WP2 (space group Cmc21), compare: structure by BEEF-vdW against the same structure relaxed again → ΔE(BEEF-vdW) vs. the trial's reported lower-lying structure -6 meV per atom
Y3P2S (space group Immm) by r2SCAN → shear modulus 66 GPa, Young modulus 159 GPa
L12 MnPd3 by r2SCAN → average volume per atom 14.9 Å³/atom [measured: MnPd3 (I4/mmm): volume 14.83 Å³/atom (diffraction)]
Ba2AsBr (space group R-3m) by HSE06 → computed VBM–CBM gap 1.85 eV